First-principles data

compound; space group; system; experiment; method; volume per atom [Å³/atom]
Eu₂H₃Cl; P3̄m1, no. 164; -; -; hybrid DFT (HSE06); 16.4
Ti₃Pd₅; P4/mmm, no. 123; +2.4% uniaxial deformation along [100]; -; DFT (PBEsol); 15.1
ScIrRuB₂; I4̄m2, no. 119; -; -; DFT (r2SCAN); 12.2
SiO₂; P2₁2₁2₁, no. 19; biaxially strained by -1% in the (001) plane; unstrained SiO2 (P212121): volume = 15.57 Å³/atom (diffraction); DFT (PBEsol); 14.6
LiAgCrO4; I-4; -; -; mBEEF; 14.8
USn₃; P4/mmm, no. 123; biaxially strained by +4.5% in the (110) plane; unstrained USn3 (Pm-3m): volume = 24.49 Å³/atom (diffraction); DFT (PBEsol); 25.2
Li₂UO₄; Cmmm, no. 65; -; Li2UO4 (Pnma): volume = 11.73 Å³/atom (diffraction); GAM; 13.7
Ni₅Sn; C2/m, no. 12; nonmagnetic calculation; -; DFT (r2SCAN); 11.9